Crystal; Space group; Case; observed; Theory; Remark; Result
β-GaSe; P63/mmc, No. 194; substitutional Ru on the Ga site, substitution level 1/16; -; DD-PBE0; -; theoretical E_gap (HOMO-LUMO) 0.000 eV
tetragonal RbK2H2F(001) slab; I4/mmm, No. 139; t_film = 8.4 Å; -; r²SCAN; -; E_vac − E_VBM 4.2 eV
rhombohedral MnFe2Sn; R-3m, No. 166; -; -; GGA-PBEsol; doubtful; "D(E) averaged from about 0.4 eV below to about 0.4 eV above EF 0.946 states/eV per atom; largest on-site spin moment 2.745 μ_B"
tetragonal Cs2YbCl4(100) slab; I4/mmm, No. 139; t_film = 5.3 Å; -; HISS; doubtful: it includes the strain energy of another functional's geometry; γ_surf 0.2 J m⁻²
antifluorite Mg2C; -; substitutional Mn on the Mg site, substitution level 1/32; -; LDA; doubtful: it includes the strain energy of another functional's geometry; substitution energy E_sub 1.6 eV
tetragonal CaPd2In7; I4/mmm, No. 139; -; -; GGA-PBEsol; -; formation energy per atom -0.4 eV atom⁻¹
orthorhombic CsUTiTe5; Pmma, No. 51; -; -; GGA-PBEsol; -; "D(E) averaged from about 0.4 eV below to about 0.4 eV above EF 0.931 states/eV per atom; spin polarisation of the electronic states near the Fermi level 60.61 %; largest on-site spin moment 1.704 μ_B"
VCoGe; F-43m; P substituting for Ge, 1 in 8; -; r2SCAN+rVV10; -; substitution energy E_sub -0.6 eV
orthorhombic TaNb2Ru5(100) slab; Pbam, No. 55; t_film = 13.5 Å; -; GGA-PBEsol; -; D(E) averaged from about 0.2 eV below to about 0.2 eV above EF 0.746 states/eV per atom
MoN; P31c; Na substituting for Mo (site 1 of 2), 1 in 16; -; GGA-PBEsol; -; D(E) averaged from about 0.4 eV below to about 0.4 eV above EF 0.430 states/eV per atom
hexagonal Cr5BSi3; P63/mcm, No. 193; substitutional Nb on the Cr site (8-fold site), substitution level 1/20; -; HSE12; doubtful; net magnetic moment of the simulation cell (spin only) 31.43 μ_B
orthorhombic SrSnO3; Imma, No. 74; substitutional C on the O site (3-fold site), substitution level 1/18; undoped SrSnO3 (orthorhombic, Pnma): optical gap = 3.88 eV (powder, UV-Vis reflectance); HSE06; -; "theoretical maximum bandgap in the neighbourhood of the Fermi energy 2.651 eV; theoretical E_gap (HOMO-LUMO) 2.651 eV; net magnetic moment of the simulation cell (spin only) 2 μ_B; largest on-site spin moment 1.235 μ_B"
CoNi2; -; slab model of the (001) surface, slab thickness ca. 12 Å, Miller indices {111} referred to the underlying cubic lattice; -; HSE06; -; "D(E) averaged from about 0.2 eV below to about 0.2 eV above EF 0.279 states/eV per atom; spin polarisation of the electronic states near the Fermi level -10.34 %; largest on-site spin moment 2.148 μ_B"
rhombohedral CaZnPH; R-3m, No. 166; -; -; GGA-PBEsol; -; "elastic stiffness c13 29.21 GPa; elastic stiffness c33 111.1 GPa; elastic stiffness c44 48.04 GPa; νH 0.197; isotropic aggregate VP 6.141 km/s; isotropic aggregate VS 3.773 km/s"
HfZrNb2Sn2; I4mm; Al substituting for Sn (next to 4 Hf, 4 Nb and 1 Zr), 1 in 10; -; HSE06; -; D(E) averaged from about 0.4 eV below to about 0.4 eV above EF 0.479 states/eV per atom
tetragonal Ir2CoZn(110) slab; P4mm, No. 99; t_film = 3.8 Å; -; HSE06; -; "D(E) averaged from about 0.2 eV below to about 0.2 eV above EF 0.367 states/eV per atom; spin polarisation of the electronic states near the Fermi level -41.79 %; largest on-site spin moment 1.995 μ_B"
ceria (CeO2); Fm-3m, No. 225; (111) facet, t_film = 15.6 Å; bulk CeO2 (cubic fluorite, Fm-3m): smallest direct gap = 3.27 eV (powder, UV-vis absorption); HSE06; -; theoretical minimum direct band gap 3.670 eV
rhombohedral Ga2AlB2As5(11-20) slab; R3m, No. 160; t_film = 5.6 Å; -; GGA-PBEsol; doubtful: the cell isn't fully relaxed; workfunction 5.1 eV
monoclinic ordered HfSe0.5S1.5; Pm, No. 6; -; -; r2SCAN+D3(BJ); -; V/N 23 A^3/atom
tetragonal TlS; I4/mcm, No. 140; -; volume = 25.76 Å³/atom (diffraction); r²SCAN; -; V/N 27 A^3/atom
Ir5ZnAl4; P4/mmm; Si substituting for Al (8-fold site), 1 in 16; -; GGA-PBEsol; -; D(E) averaged from about 0.4 eV below to about 0.4 eV above EF 0.217 states/eV per atom
ordered NiSe0.5S1.5; -; freestanding sheet; -; optB86b-vdW; doubtful: the result may owe much to the strain of another method's geometry; "theoretical maximum bandgap in the neighbourhood of the Fermi energy 0.240 eV; theoretical E_gap (HOMO-LUMO) 0.240 eV"
Mn3Fe6SiGe2; Immm; -; -; PBEsol+DMFT; -; "max. long-lived d moment (PM state) 2.770 μ_B; largest instantaneous d-shell magnetic moment 3.090 μ_B"
trigonal Sn2Sb2Se5; P-3m1, No. 164; substitutional As on the Sb site, substitution level 1/8; -; LDA; -; theoretical E_gap (HOMO-LUMO) 0.159 eV
D022 TaAl3; I4/mmm, No. 139; substitutional Fe on the Al site (site 1 of 2), substitution level 1/27; -; HSE06; -; "D(E) averaged from about 0.4 eV below to about 0.4 eV above EF 0.164 states/eV per atom; spin polarisation of the electronic states near the Fermi level -4.44 %; net magnetic moment of the simulation cell (spin only) 3.992 μ_B; largest on-site spin moment 3.438 μ_B"
tetragonal Rh5CoAl4(110) slab; P4/mmm, No. 123; t_film = 6.3 Å; -; N12; -; workfunction 4.5 eV
orthorhombic CuHgSI(100) slab; Pna21, No. 33; t_film = 10.6 Å; -; r²SCAN; -; γ_surf 0.2 J m⁻²
V3WRu2; -; slab model of the (010) surface, slab thickness ca. 13 Å, Miller indices {110} in the underlying cubic lattice, Co substitution at the outermost Ru positions; -; r²SCAN; -; workfunction 4.7 eV
hexagonal BaCu2In; P63/mmc, No. 194; -; -; MACE-MPA-0 (machine-learned potential); -; formation energy per atom -0.2 eV atom⁻¹
orthorhombic Ba2HfOS3; Immm, No. 71; substitutional P on the S site (next to 1 Hf), substitution level 1/15; -; r2SCAN+rVV10; -; "theoretical maximum bandgap in the neighbourhood of the Fermi energy 0.980 eV; theoretical E_gap (HOMO-LUMO) 0.980 eV"
tetragonal MnAu5Cu; P4/mmm, No. 123; neutral Cu vacancy, simulation box of 28 atoms; -; HSE06; -; "D(E) averaged from about 0.4 eV below to about 0.4 eV above EF 0.186 states/eV per atom; spin polarisation of the electronic states near the Fermi level -0.86 %; net magnetic moment of the simulation cell (spin only) 19.42 μ_B; largest on-site spin moment 4.623 μ_B"
trirutile Ta2VO6; -; substitutional Ti on the Ta site, substitution level 1/8; -; HSE06; not the ground state; "theoretical E_gap (HOMO-LUMO) 0.000 eV; net magnetic moment of the simulation cell (spin only) 11 μ_B; largest on-site spin moment 2.224 μ_B"